First-principles data

AlB2-type B2Ta (space group P6/mmm, No. 191); MACE-MPA-0 (machine-learned potential); volume 9.2 A^3/atom [measured: volume = 8.81 Å³/atom (diffraction)]
AsFMgZn (space group P3m1, No. 156), at 6 GPa; SevenNet-0 (machine-learned potential); volume 18.8 A^3/atom
Pt3S2Se4 (space group C2/m), C2/m order with 39% unlike pairs; PBE+D3(BJ); volume 18.9 A^3/atom
KHgCl3 (space group Pm-3m), at 1 GPa; PBE; volume 29.5 A^3/atom